formula  space group  system  theory  calculated energy gap [eV]  expt.
RbInBr4  P21/c  (010) surface, 7.2 Å film  DFT (PBEsol)  2.62  -
gallium aluminum indium phosphide GaAlInP₃  P3m1  (112̄0) slab, 7.9 Å film  HSE06 hybrid DFT  2.02  -
WMoSe₂Te₂  Pmn2₁  two-dimensional (2D) nanosheet, 3 layers  r²SCAN+rVV10  0.00  -
beta-Ga₂O₃  -  (100) slab, 6.1 Å film  HSE06@PBE  3.69  bulk Ga2O3 (β, C2/m): optical gap = 4.7 eV (single crystal, (100) face, UV transmission)
ReSTe  F4̄3m  (001) slab, 15.0 Å film  r2SCAN meta-GGA  0.00  -
ordered WS₁.₅Te₀.₅  Pmn2₁  -  HSE06@PBE  1.12  -
K4BePAs  R3m  (11-20) surface, 8.5 Å film  DFT (PBE)  0.22  -
PdTe  -  (11-20) film, about 10 Å thick, with Ca for the outermost Pd  HSE06 hybrid DFT  0.00  -
ordered Hf₀.₅Zr₀.₅O₂  Pc  -  HSE06@PBE  5.95  -
Sn2SSe3  C2/m  sheet, 2 layers  rSCAN  0.99  -
cadmium chloride CdCl₂  P4̄m2  two-dimensional (2D) nanosheet, 4 layers  HSE06@PBE  4.41  bulk CdCl2 (R-3m): band gap = 6.4 eV (single crystal, near-normal-incidence reflectance)
Bi₅SbSe₉  -  two-dimensional (2D) nanosheet  HSE06 hybrid DFT  1.32  -
NaLiSiH₆  F4̄3m  (110) slab, 5.0 Å film  HSE06@PBE  3.23  -
strontium tin sulfide SrSnS₂  P2₁/c  -  HSE06@PBE  1.83  -
galena (PbS)  -  (001) slab, 11.7 Å film  DFT (PBE)  1.22  bulk PbS (Fm-3m): band gap = 0.4 eV (298 K)
ordered Sn₀.₅Ge₀.₅Se₂  C2/m  two-dimensional (2D) nanosheet, 1 layer  PBE+D3(BJ)  0.24  -
L10 NiFe  -  (101) slab, 10.1 Å film  DFT (PBE)  0.00  -
HfPtSi  Pnma  (010) surface, 5.9 Å film  r2SCAN meta-GGA  0.00  -
Ba3SrNb2O9  P-3m1  -  mBJ  3.80  -
orthorhombic perovskite BaPbO₃  -  -  DFT-LDA  0.30  -
calcium copper silicide CaCu₂Si₂  I4/mmm  (100) slab, 4.1 Å film  r2SCAN meta-GGA  0.00  -
MgCdSn2O6  Pmc21  -  HSE06@PBE  2.77  -
GaAlBAs₃  P3m1  -  HSE06@PBE  1.00  -
zirconium vanadium cobalt silicide ZrVCo₂Si₂  Pmn2₁  -  DFT-LDA  0.00  -